Computed values

At the EAM (force field) level, Pd (space group Im-3m) shows a V/N of 15.2 A^3/atom. As measured, Pd (Fm-3m) has a volume of 14.71 Å³/atom (diffraction). At the SCAN level, Cr3Ge (space group Pm-3n) shows a V/N of 11.5 A^3/atom. At the MS0 level, InPt<sub>2</sub>U (space group Fm-3m, no. 225) (remark: not the ground state) shows a V/N of 18.9 A^3/atom. According to AM05, W6IrRh (space group Pm-3) has a V/N of 15.0 A^3/atom. According to r2SCAN-L, CdO (space group Pm-3m, no. 221) (at 6 GPa) has a V/N of 11.9 A^3/atom. In experiments on CdO (Fm-3m) at ambient pressure, the volume is 12.94 Å³/atom (diffraction). According to r2SCAN, Co<sub>3</sub>Ru<sub>3</sub>NbTa (space group P-4m2, no. 115) has a V/N of 13.2 A^3/atom. According to PET-OMat-S (machine-learned potential), Pd<sub>8</sub>Mn (space group I4/mmm, no. 139) has a V/N of 15.2 A^3/atom. At the r2SCAN level, CaF2-type Al<sub>2</sub>Pt (+2% uniaxial strain along [111]) shows a V/N of 17.2 A^3/atom. As measured, unstrained Al2Pt (Fm-3m) has a volume of 17.20 Å³/atom (diffraction).